Calculated properties

## wurtzite ZnO (space group P63mc), +1% uniaxial strain along [0001]
HSE06@PBE results
calculated energy gap: 2.42 eV
lab value: unstrained ZnO (wurtzite, P63mc): band gap = 3.2 eV

## stishovite (SiO$_{2}$)
revPBE results
total energy with respect to the P41212 structure: 283.9 meV atom⁻¹

## B2 ScCd (space group Pm-3m)
DFT (PBE) results
calculated energy gap: 0.00 eV

## Ge1 Hg2 O5 Sn1 (space group P3m1, #156), 1.5 GPa
r2SCAN+D3(BJ) results
average DOS within approximately ±0.2 eV of the Fermi level: 0.159 states/eV per atom

## C1 N2 Nb1 Ta2 (space group P-6m2, #187)
PET-OMat-S (machine-learned potential) results
cell volume per atom: 11.2 Å³ per atom

## Sc2InAl3Cd3O12 (space group Cm)
HSEsol results
calculated energy gap: 3.27 eV

## Au1 Mn4 Zn3 (space group P4/mmm, #123), uniaxially strained by +1% along [100], zero transverse strain
DFT (PBE) results
average DOS within approximately ±0.2 eV of the Fermi level: 0.618 states/eV per atom
spin polarization around the Fermi energy: -35.15 %
maximum spin magnetic moment on a single atom: 3.651 μB
energy difference ΔE with respect to the unstrained lattice: 0.157 meV atom⁻¹
uniaxial stress (tension positive): 1.057 GPa

## Ti1 V1 Zn6 (space group P4/mmm, #123), +1.5% strain applied along the [110] axis
DFT (PBE) results
calculated energy gap: 0.00 eV

## C2 Nb1 Ta1 (space group P4/mmm, #123)
DFT-LDA results
average DOS within approximately ±0.2 eV of the Fermi level: 0.343 states/eV per atom
Fermi velocity averaged over the Fermi surface: 8.436 10⁵ m/s

## Cu3 Mn1 (space group Cmmm, #65), +1.5% strain applied along the [010] axis
SevenNet-0 (machine-learned potential) results
remark: not the ground state
cell volume per atom: 12.4 Å³ per atom

## Ge4 Nb1 Si4 V1 W2 (space group Pmmm, #47)
DFT (PBE) results
maximum distance from W to its first-shell neighbors: 2.783 Å

## Ba1 O3 Ti1 (space group I4/m, #87), +2% equibiaxial strain in (001)
r2SCAN meta-GGA results
strain along the (001) plane normal: -1.410 %

## Al3 Co1 (space group P4/mmm, #123), uniaxially strained by +2.4% along [100], zero transverse strain
DFT (PBE) results
min. optical phonon freq. at Γ (imag. as negative): 78.79 cm-1

## B3 Ga1 N2 P2 (space group Pmm2, #25), 8 GPa
DFT-LDA results
remark: doubtful
m$_{h}$* (harmonic average over directions): 0.265 m₀

## Hg1 Mg3 (space group Pm-3m, #221)
PET-OMat-S (machine-learned potential) results
speed of sound (longitudinal, polycrystalline): 3.377 km s⁻¹
polycrystalline shear wave velocity: 1.615 km s⁻¹
elastic Debye temperature θ$_{D}$: 194.9 K

## fluorite-type PtSn$_{2}$
r2SCAN meta-GGA results
B$_{0}$: 107 GPa

## Ge2 Se1 Sn1 Te2 (space group P3m1, #156)
DFT-LDA results
ΔH$_{f}$: -0.20 eV per atom

## O9 Rb1 Sn3 V1 (space group P-6c2, #188)
r2SCAN meta-GGA results
calculated E$_{CBM}$ − E$_{VBM}$ over the mesh k-points only (may exceed the true E$_{g}$, taken as 0 if below 0.1 eV): 1.77 eV

## tetragonal perovskite PbVO$_{3}$, spin polarisation off
r2SCAN meta-GGA results
remark: doubtful: it includes the strain energy of another functional's geometry
energy relative to the solution obtained from ferromagnetic initial spins: 227.0 meV per V atom

## cubic Ba$_{2}$BiTaO$_{6}$ (space group Fm-3m, #225), -1.5% strain applied along the [001] axis
PET-MAD-S 1.6+D3(BJ) (machine-learned potential) results
energy difference ΔE with respect to the unstrained lattice: 3.043 meV atom⁻¹
uniaxial stress (tension positive): -4.207 GPa

## Ge2In2Te5 (space group P-3m1)
DFT-LDA results
remark: doubtful: it includes the strain energy of another functional's geometry
ΔH$_{f}$: -0.15 eV per atom

## Cd5S3Se2 (space group R3m)
PET-MAD-S 1.6 (machine-learned potential) results
cell volume per atom: 26.7 Å³ per atom

## PbSiPAs (space group R3m)
PBE+D3(BJ) results
volumetric mass density: 5.195 g cm⁻³
mean distance to the closest neighbouring atom: 2.374 Å
length of lattice vector a: 3.840 Å
length of lattice vector c: 25.62 Å
⟨d$_{NN}$⟩ (Si site, 4-fold coordination): 2.385 Å

## HT-CoLiO2
SevenNet-0 (machine-learned potential) results
cell volume per atom: 8.2 Å³ per atom
lab value: volume = 8.04 Å³/atom (298 K, diffraction)

## F6 K1 Na1 Zn2 (space group Fm-3m, #225), -3% strain applied along the [001] axis
LAK results
effective mass of electrons: 0.47 m₀

## Ge1 Si2 Sn1 (space group P3m1, #156), -2.25% strain applied along the [1-100] axis
r2SCAN meta-GGA results
cell volume per atom: 23.8 Å³ per atom

## Ge1 In2 S1 Te3, two-dimensional crystal
DFT (PBE) results
workfunction: 4.93 eV

## chalcopyrite MgSiN2 (space group I-42d)
DFT (PBE) results
min. optical phonon freq. at Γ (imag. as negative): 288.3 cm-1

## Zn2SSe (space group P3m1), +1% biaxial strain in the (0001) plane
PET-OMat-S (machine-learned potential) results
cell volume per atom: 22.2 Å³ per atom

## O6 Pb2 Ti1 Zr1 (space group Pmm2, #25), -1% equibiaxial strain in (001)
r2SCAN meta-GGA results
cell volume per atom: 13.8 Å³ per atom

## Mo3 Nb1 S8 (space group P-6m2, #187)
r2SCAN+rVV10 results
remark: doubtful
average DOS within approximately ±0.4 eV of the Fermi level: 0.181 states/eV per atom

## In1 O3 Y1 (space group R32, #155)
DFT (PBEsol) results
cell volume per atom: 13.6 Å³ per atom
lab value: In1 O3 Y1 (P63cm): volume = 13.86 Å³/atom (diffraction)